First-principles data

At the MACE-MPA-0 (machine-learned potential) level, monoclinic MnSnN2 (C2/m, no. 12) (under biaxial strain of +0.8% in the (010) plane) shows an average volume per atom of 12 Å^3/atom.
According to LDA, tetragonal Sr2PdMgO4 (P4/mmm, no. 123) has an average volume per atom of 17 Å^3/atom.
According to LDA, hexagonal Al2SeS (P-6m2, no. 187) (under an applied pressure of 4 GPa) has an average volume per atom of 20 Å^3/atom.
At the GGA-PBEsol level, monoclinic Sn4S5SeTe2 (Cm, no. 8) shows an average volume per atom of 26 Å^3/atom.
At the GGA-PBEsol level, trigonal RuCo2Si6 (P-3m1, no. 164) shows an average volume per atom of 13 Å^3/atom.
At the PET-MAD-S 1.6+D3(BJ) (machine-learned potential) level, orthorhombic Al4PAs3 (Pmm2, no. 25) (under biaxial strain of +2.25% in the (001) plane) shows an average volume per atom of 22 Å^3/atom.
According to GGA-PBE, GeSi2N4 (P21/m) (-1% biaxial strain in the (001) plane) has an average volume per atom of 11 Å^3/atom.
In the lab, Ge (Fd-3m) shows a volume of 22.64 Å³/atom (298 K, diffraction). According to GGA-PBEsol, Ge (I4/mmm) has an average volume per atom of 18 Å^3/atom.
According to r²SCAN, orthorhombic Ta2VC3 (Immm, no. 71) has an average volume per atom of 10 Å^3/atom.
According to SevenNet-0 (machine-learned potential), cubic Y4ZnP4O (P-43m, no. 215) has an average volume per atom of 21 Å^3/atom.
According to LAK, hexagonal Pd2CuSn (P-6m2, no. 187) has an average volume per atom of 20 Å^3/atom.
At the GGA-PBEsol level, RuCoNi (P21/m) (+1% biaxial strain in the (100) plane) shows an average volume per atom of 12 Å^3/atom.
At the GGA-PBEsol level, trigonal AgNiAl3 (P3m1, no. 156) shows an average volume per atom of 15 Å^3/atom.
According to GGA-PBE, monoclinic W2MoGeSi5 (Cm, no. 8) (uniaxial [001] strain of +1.5%) has an average volume per atom of 14 Å^3/atom.
As measured, NaGaO2 (Pna21) has a volume of 13.12 Å³/atom (diffraction). At the GGA-PBEsol level, β-NaGaO2 shows an average volume per atom of 13 Å^3/atom.
At the PET-OMat-S (machine-learned potential) level, trigonal Bi2SbSe3 (P-3m1, no. 164) shows an average volume per atom of 28 Å^3/atom.
According to GGA-PBE, trigonal AgPd2Sb2 (P-3m1, no. 164) (under an applied pressure of 2 GPa) has an average volume per atom of 20 Å^3/atom.
According to GGA-PBEsol, orthorhombic RuNbO4 (Cmmm, no. 65) has an average volume per atom of 11 Å^3/atom.
At the CHGNet 0.3.0 (machine-learned potential) level, orthorhombic MgZn3O4 (Amm2, no. 38) shows an average volume per atom of 13 Å^3/atom.
According to GGA-PBE, trigonal Pb3ZrHf2O9 (P-3m1, no. 164) has an average volume per atom of 14 Å^3/atom.
According to GGA-PBEsol, triclinic Hf2Sn2SeS7 (P1, no. 1) (under biaxial strain of +0.5% in the (001) plane) has an average volume per atom of 20 Å^3/atom.
At the GFN1-xTB (tight binding) level, rhombohedral IrNi3Si8 (R-3m, no. 166) (under biaxial strain of -1.2% in the (0001) plane) shows an average volume per atom of 15 Å^3/atom.
In the lab, unstrained ZrZn2 (Fd-3m) shows a volume of 16.86 Å³/atom (diffraction). At the GGA-PBEsol level, C15 ZrZn2 (uniaxial [001] strain of -1%) shows an average volume per atom of 16 Å^3/atom.
Experiment gives unstrained Co2Al5 (P63/mmc) a volume of 13.67 Å³/atom (diffraction). At the PET-OMAD-S (machine-learned potential) level, hexagonal Co2Al5 (P63/mmc, no. 194) (under biaxial strain of -3% in the (0001) plane) shows an average volume per atom of 13 Å^3/atom.
According to PBEsol+D3(BJ), trigonal Na3LiS4 (P3m1, no. 156) (under biaxial strain of -1% in the (0001) plane) has an average volume per atom of 19 Å^3/atom.
According to PBE+D3, orthorhombic In2Ga2PSb3 (Amm2, no. 38) (under biaxial strain of +2.4% in the (001) plane) has an average volume per atom of 30 Å^3/atom.
In experiments on unstrained NbPd3 (I4/mmm), the volume is 14.90 Å³/atom (diffraction). At the PET-OMat-S (machine-learned potential) level, D022 NbPd3 (I4/mmm, no. 139) (under biaxial strain of -1.6% in the (100) plane) shows an average volume per atom of 15 Å^3/atom.
In experiments on unstrained Ba2MnMoO6 (Fm-3m), the volume is 13.69 Å³/atom (diffraction). According to GGA-PBEsol, cubic Ba2MnMoO6 (Fm-3m, no. 225) (under biaxial strain of +3% in the (001) plane) has an average volume per atom of 13 Å^3/atom.
At the GGA-PBE level, HfTiGe2Si2 (C2) shows an average volume per atom of 16 Å^3/atom.
According to GGA-PBEsol, ErTlTe2 (R-3m) has an average volume per atom of 33 Å^3/atom.
At the WC level, rhombohedral ScLu2AlO6 (R3, no. 146) shows an average volume per atom of 12 Å^3/atom.
Experiment gives BiScO3 (C2) a volume of 13.73 Å³/atom (diffraction). According to GGA-PBEsol, trigonal BiScO3 (P3m1, no. 156) has an average volume per atom of 14 Å^3/atom.